AgLa (space group Pm-3m, cubic); PBEsol; electronic DOS in a window of about ±0.2 eV centered on the Fermi energy 1.090 states/eV per atom; Fermi velocity averaged over the Fermi surface 4.577 10⁵ m/s; G_VRH 14.54 GPa; VRH Young's modulus 40.21 GPa; elastic stiffness constant C11 66.54 GPa; elastic stiffness constant C12 52.71 GPa [lab value: C11 60.3 GPa (270 K, elastic constant measurement), C12 43.2 GPa (270 K, elastic constant measurement)]
Fe2Se3 (space group R-3c, rhombohedral); r2SCAN; electronic DOS in a window of about ±0.2 eV centered on the Fermi energy 0.509 states/eV per atom
Zr2TaAuN (space group P4/mmm); r2SCAN; electronic DOS in a window of about ±0.2 eV centered on the Fermi energy 0.482 states/eV per atom
NbV2C (space group Cmcm, orthorhombic); r2SCAN+SOC; electronic DOS in a window of about ±0.2 eV centered on the Fermi energy 0.451 states/eV per atom
BaPt2Au4 (space group I4/mmm, tetragonal); HSE06; electronic DOS in a window of about ±0.2 eV centered on the Fermi energy 0.316 states/eV per atom; G_VRH 31.83 GPa; VRH Young's modulus 87.70 GPa; elastic stiffness constant C11 150.9 GPa; elastic stiffness constant C12 126.0 GPa; elastic stiffness constant C13 80.57 GPa
TaV3Si2C2 (space group P3m1, trigonal), keeping the TaV3Ga2C2 lattice; HSE06; electronic DOS in a window of about ±0.2 eV centered on the Fermi energy 0.488 states/eV per atom
MgGe2 (space group R-3m, rhombohedral); MS1; electronic DOS in a window of about ±0.2 eV centered on the Fermi energy 0.252 states/eV per atom; Fermi velocity averaged over the Fermi surface 8.023 10⁵ m/s
MgNiP (space group I4/mmm, tetragonal); WC; electronic DOS in a window of about ±0.2 eV centered on the Fermi energy 0.278 states/eV per atom
MgPbSi2Sb4 (space group I-4, tetragonal), keeping the MgCdSi2Sb4 lattice; PBEsol; electronic DOS in a window of about ±0.2 eV centered on the Fermi energy 0.435 states/eV per atom
Cu2IrAg (space group Pmmm, orthorhombic), keeping the Ru2IrAg lattice; PBEsol; electronic DOS in a window of about ±0.2 eV centered on the Fermi energy 0.883 states/eV per atom; Fermi velocity averaged over the Fermi surface 3.535 10⁵ m/s; isotropically averaged Drude plasma energy 5.360 eV; directionally averaged resistivity–mean free path product 7.977 10⁻¹⁶ Ω m²
Pt3SSe2Te3 (space group P3m1), +2% uniaxial strain along [1-100]; r2SCAN+D3(BJ) (remark: doubtful); electronic DOS in a window of about ±0.2 eV centered on the Fermi energy 0.291 states/eV per atom
Pt2AgCu (space group P4mm, tetragonal); HSE06; electronic DOS in a window of about ±0.2 eV centered on the Fermi energy 0.388 states/eV per atom; Fermi velocity averaged over the Fermi surface 8.408 10⁵ m/s